Computed values

| formula | space group | functional | result | experiment |
|---|---|---|---|---|
| ordered InP0.875As0.125 | R3m, rhombohedral | DFT (r2SCAN) | ρ_calc 4.814 g/cm^3; average nearest-neighbor distance 2.562 Å; length of lattice vector a 4.194 Å; c 82.20 Å; avg. NN distance at the In site (4 neighbors) 2.569 Å | - |
| Ta3PtB4 | Pmmm, orthorhombic | DFT (r2SCAN) | ρ_calc 14.77 g/cm^3; average nearest-neighbor distance 2.094 Å; length of lattice vector a 3.121 Å; b lattice parameter 3.375 Å; c 8.341 Å; mean first-shell distance ⟨R⟩ for the Ta site 2.432 Å | - |
| RhPd2Sn | P4/mmm | DFT (r2SCAN) | ρ_calc 11.49 g/cm^3; average nearest-neighbor distance 2.773 Å; length of lattice vector a 3.921 Å; c 4.085 Å; avg. NN distance at the Pd site (12 neighbors) 2.812 Å | - |
| half-Heusler LiMgSb | - | DFT-PBEsol | ρ_calc 3.524 g/cm^3; average nearest-neighbor distance 2.861 Å; length of lattice vector a 6.607 Å; avg. NN distance at the Sb site (8 neighbors) 2.861 Å | a = 6.628 Å (cubic MgAgAs type (C1b, half-Heusler), X-ray powder diffraction) |
| Ta2Mo2CN3 | Pm, monoclinic | DFT (r2SCAN) | ρ_calc 12.00 g/cm^3; average nearest-neighbor distance 2.181 Å; length of lattice vector a 5.685 Å; b lattice parameter 2.922 Å; c 5.801 Å; lattice parameter β (conventional cell) 119.2 deg | - |
| Ti2HfBi | P4/mmm | DFT (r2SCAN) | ρ_calc 10.03 g/cm^3; average nearest-neighbor distance 2.965 Å; length of lattice vector a 3.566 Å; c 6.289 Å; avg. NN distance at the Hf site (10 neighbors) 3.017 Å | - |
| Au2SbAsS4 | P1, triclinic | DFT-PBEsol | ρ_calc 6.144 g/cm^3; average nearest-neighbor distance 2.308 Å; length of lattice vector a 5.365 Å; b lattice parameter 6.346 Å; c 6.354 Å; average bond length from Sb to its 4 closest atoms 2.602 Å | - |
| Cr2FeIr9 | P-3m1, trigonal | DFT (r2SCAN) | ρ_calc 18.97 g/cm^3; average nearest-neighbor distance 2.677 Å; length of lattice vector a 5.385 Å; c 6.588 Å; average bond length from Fe to its 12 closest atoms 2.694 Å; average bond length from Cr to its 12 closest atoms 2.690 Å | - |
| ordered Sn0.5Ge0.5 | P6_3mc, hexagonal | DFT (r2SCAN) | ρ_calc 5.527 g/cm^3; average nearest-neighbor distance 2.649 Å; average bond length from Ge to its 4 closest atoms 2.653 Å; average bond length from Sn to its 4 closest atoms 2.653 Å | - |
| ScNbO4 | P21/c | hybrid DFT (HSE06) | ρ_calc 4.735 g/cm^3; average nearest-neighbor distance 1.979 Å; length of lattice vector a 5.688 Å; b lattice parameter 4.772 Å; c 5.672 Å; lattice parameter β (conventional cell) 113.1 deg | - |
| PdPtTe10 | P-1, triclinic | DFT (r2SCAN) | ρ_calc 7.397 g/cm^3; average nearest-neighbor distance 2.809 Å; length of lattice vector a 6.660 Å; b lattice parameter 7.386 Å; c 8.243 Å; average bond length from Pt to its 6 closest atoms 2.740 Å | - |
| SrNbIr2Al | I-4m2, tetragonal | DFT (r2SCAN) | ρ_calc 9.799 g/cm^3; average nearest-neighbor distance 2.720 Å; length of lattice vector a 4.257 Å; c 11.07 Å; avg. NN distance at the Nb site (4 neighbors) 2.578 Å | - |
| NaCu2VSe4 | P-42m, tetragonal | DFT (r2SCAN) | ρ_calc 3.897 g/cm^3; average nearest-neighbor distance 2.416 Å; length of lattice vector a 5.569 Å; c 7.101 Å; avg. NN distance at the Na site (4 neighbors) 2.899 Å | - |
| ordered Ge0.5Sn0.5S0.75Se0.25 | R3m, rhombohedral | DFT-PBEsol | ρ_calc 5.241 g/cm^3; average nearest-neighbor distance 2.703 Å; length of lattice vector a 3.936 Å; c 39.53 Å; avg. NN distance at the Ge site (6 neighbors) 2.739 Å | - |
| Cu6TeSe6 | R-3m, rhombohedral | DFT (r2SCAN) | ρ_calc 5.968 g/cm^3; average nearest-neighbor distance 2.527 Å; length of lattice vector a 11.63 Å; c 7.008 Å; avg. NN distance at the Cu site (6 neighbors) 2.545 Å | - |
| ordered In0.4Al0.6As0.8Sb0.2 | R3m, rhombohedral | DFT (r2SCAN) | ρ_calc 4.612 g/cm^3; average nearest-neighbor distance 2.534 Å; length of lattice vector a 4.205 Å; c 51.62 Å; avg. NN distance at the As site (4 neighbors) 2.566 Å | - |